| compound | symmetry | theory | result | experiment |
|---|---|---|---|---|
| PbVO2(SeO3)F | No. 61 | LAK | length of lattice vector a 8.214 angstrom; unit cell dimension b 13.086 angstrom; cell parameter along the c axis 9.942 angstrom | a = 8.147, b = 13.026, c = 9.812 Å (293 K, diffraction, on the paper's own axes) |
| C40 NbSi2 | No. 180 | vdW-DF-cx | length of lattice vector a 4.788 angstrom; cell parameter along the c axis 6.594 angstrom | a = 4.79, c = 6.59 Å |
| Ni3Sn4 | C2/m | MS2 | length of lattice vector a 12.155 angstrom; unit cell dimension b 4.070 angstrom; cell parameter along the c axis 5.234 angstrom; unit cell parameter beta 105.64 ° | a = 12.214, b = 4.06, c = 5.219 Å (diffraction, on the paper's own axes) |
| RbSc(SeO3)2 | No. 186 | BEEF-vdW | length of lattice vector a 5.704 angstrom; cell parameter along the c axis 12.830 angstrom | a = 5.593, c = 12.233 Å (298 K, diffraction) |
| orthorhombic PdGe | - | OFR2 | length of lattice vector a 5.739 angstrom; unit cell dimension b 3.561 angstrom; cell parameter along the c axis 6.212 angstrom | a = 5.782, b = 3.481, c = 6.259 Å (on the paper's own axes) |
| orthorhombic perovskite NaMgF3 | - | revTPSS | length of lattice vector a 5.526 angstrom; unit cell dimension b 7.705 angstrom; cell parameter along the c axis 5.383 angstrom | a = 5.487, b = 7.666, c = 5.361 Å (diffraction, on the paper's own axes) |
| CePt | Cmcm | BEEF-vdW | length of lattice vector a 3.877 angstrom; unit cell dimension b 11.168 angstrom; cell parameter along the c axis 4.491 angstrom | a = 3.884, b = 10.845, c = 4.516 Å (diffraction, on the paper's own axes) |
| BiSeI | No. 62 | HSEsol | length of lattice vector a 8.652 angstrom; unit cell dimension b 4.182 angstrom; cell parameter along the c axis 10.741 angstrom | a = 8.707, b = 4.22, c = 10.584 Å (on the paper's own axes) |
| pyrite-type MnTe2 | - | r2SCAN0 | length of lattice vector a 7.015 angstrom | a = 6.95 Å (C2 (pyrite type), diffraction) |
| A15 Mo3Si | No. 223 | LAK | length of lattice vector a 4.933 angstrom | a = 4.888 Å (A15) |
| La3CuO2S3 | No. 62 | optB86b-vdW | length of lattice vector a 13.979 angstrom; unit cell dimension b 3.917 angstrom; cell parameter along the c axis 12.440 angstrom | a = 14.032, b = 3.934, c = 12.521 Å (diffraction, on the paper's own axes) |
| Ba6Al4(B6O13)(B6O14)(BO3)2 | No. 2 | GGA-PBEsol | length of lattice vector a 7.023 angstrom; unit cell dimension b 13.878 angstrom; cell parameter along the c axis 14.675 angstrom; interaxial angle alpha 86.44 °; unit cell parameter beta 89.20 °; lattice angle γ 83.67 ° | - |
| Cs2CrO4 | No. 62 | GGA-PBEsol | length of lattice vector a 8.379 angstrom; unit cell dimension b 6.216 angstrom; cell parameter along the c axis 11.132 angstrom | a = 8.363, b = 6.226, c = 11.135 Å (diffraction, on the paper's own axes) |
| CdI2-type NiTe2 | - | vdW-DF3-opt2 | length of lattice vector a 3.864 angstrom; cell parameter along the c axis 5.225 angstrom | a = 3.843 Å (CdI2 type, X-ray powder diffraction) |
| zircon-type CeVO4 | - | optB88-vdW | length of lattice vector a 7.341 angstrom; cell parameter along the c axis 6.481 angstrom | a = 7.383, c = 6.485 Å (zircon, powder, XRD) |
| Th3P4-type Zr3N4 | - | vdW-DF3-opt2 | length of lattice vector a 6.740 angstrom | a = 6.74 Å (cubic (c-Zr3N4)) |
| Na2In2GeSe6 | No. 9 | r2SCANh | length of lattice vector a 12.712 angstrom; unit cell dimension b 8.259 angstrom; cell parameter along the c axis 12.921 angstrom; unit cell parameter beta 108.50 ° | - |
| RbClO3 | No. 160 | r2SCAN0 | length of lattice vector a 6.067 angstrom; cell parameter along the c axis 8.073 angstrom | a = 6.089, c = 8.174 Å |
| PrNi5 | P6/mmm | r2SCAN+D3 | length of lattice vector a 4.915 angstrom; cell parameter along the c axis 3.910 angstrom | a = 4.94, c = 3.97 Å (D2d) |
| SrHfO3 | Pnma | LDA | length of lattice vector a 5.728 angstrom; unit cell dimension b 8.048 angstrom; cell parameter along the c axis 5.682 angstrom | a = 4.069 Å (perovskite, pseudocubic one-formula cell, on the paper's own axes) |
| β-PbF2 | - | HSEsol | length of lattice vector a 5.877 angstrom | a = 5.927 Å (β, fluorite type) |
| wurtzite-stannite Cu2CdGeS4 | - | PBE0 | length of lattice vector a 7.734 angstrom; unit cell dimension b 6.582 angstrom; cell parameter along the c axis 6.319 angstrom | a = 7.702, b = 6.549, c = 6.293 Å (orthorhombic wurtzite-like, diffraction, on the paper's own axes) |
| SrBi2O6 | P-31m | PBE+D3 | length of lattice vector a 5.614 angstrom; cell parameter along the c axis 5.329 angstrom | a = 5.541, c = 5.34 Å (diffraction) |
| Tl2CdSnSe4 | I-42m | r²SCAN | length of lattice vector a 8.162 angstrom; cell parameter along the c axis 6.934 angstrom | a = 8.049, c = 6.857 Å (polycrystal, powder X-ray diffraction) |
| Pd2Si | No. 189 | r2SCAN+rVV10 | length of lattice vector a 6.450 angstrom; cell parameter along the c axis 3.490 angstrom | a = 6.528, c = 3.437 Å (Fe2P type (C22), Si-rich limit) |
| URu2Si2 | No. 139 | RPBE | length of lattice vector a 4.176 angstrom; cell parameter along the c axis 9.626 angstrom | a = 4.12, c = 9.5 Å (tetragonal) |
| spinel CdCr2Se4 | No. 227 | AM05 | length of lattice vector a 10.701 angstrom | a = 10.745 Å (spinel) |
| CsInCl3 | No. 87 | rev-vdW-DF2 | length of lattice vector a 16.956 angstrom; cell parameter along the c axis 11.041 angstrom | - |
| PrPt2 | No. 227 | revTPSS | length of lattice vector a 7.728 angstrom | a = 7.709 Å |
| rhodochrosite (MnCO3) | R-3c | BEEF-vdW | length of lattice vector a 4.838 angstrom; cell parameter along the c axis 16.014 angstrom | a = 4.777, c = 15.66 Å (rhodochrosite, synthetic) |
| Heusler Ni2MnSn | - | B3LYP | length of lattice vector a 6.130 angstrom | a = 6.046 Å (X-ray diffraction at room temperature) |
| HoPt3 | No. 221 | revPBE | length of lattice vector a 4.130 angstrom | a = 4.058 Å (diffraction) |